r2SCAN meta-GGA gives epsilon-diiron nitride [P3̄1m] a volume of 10.1 Å³/atom. In the lab, it shows a volume of 9.75 Å³/atom (diffraction).
r2SCAN meta-GGA predicts that Fe₂Pd₄SeS₃ [Cm] has a net moment of 0.00 μB/atom.